Computed values

CsCuS6 (P-1) by r²SCAN+D4 => heat of formation -0.40 eV per atom
scacchite (manganese chloride) by PET-OMATPES (a learned potential that was trained on r²SCAN), at its own relaxed structure and not DFT's => heat of formation -1.66 eV per atom; vs experimental value: formation enthalpy -481.3 kJ/mol, or -1.663 eV/atom (scacchite, 298.15 K)
Li2In2SiSe6 (Cc) by hybrid DFT (HSE06) => heat of formation -0.88 eV per atom
gallium tribromide (GaBr3) (P21/c) by OFR2 => heat of formation -0.82 eV per atom; vs experimental value: GaBr3 (phase not stated): formation enthalpy -1 eV/atom (298 K)
rubidium carbonate (Rb2CO3) (P21/c) by BLYP (remark: it relaxed far from the starting structure) => heat of formation -1.77 eV per atom; vs experimental value: formation enthalpy -1179 kJ/mol (298 K)
hexagonal GePd2 (P-62m) by BLYP => heat of formation -0.40 eV per atom
Ga3Nb5 (I4/mcm) by r²SCAN0 => heat of formation -0.52 eV per atom; vs experimental value: formation enthalpy -212 kJ/mol (give or take 0.018, by direct synthesis calorimetry)
Lu5In3 (P63/mcm) by r²SCANh => heat of formation -0.47 eV per atom